Computed values

compound & functional & cell length a [Å] & unit-cell parameter c [Å] & measured \\
\hline
tetradymite-type Sb$_{2}$Te$_{2}$Se & PBE+D3 & 4.186 & 29.442 & a = 4.178, c = 29.896 Å (rhombohedral tetradymite, 300 K, hexagonal setting, powder XRD) \\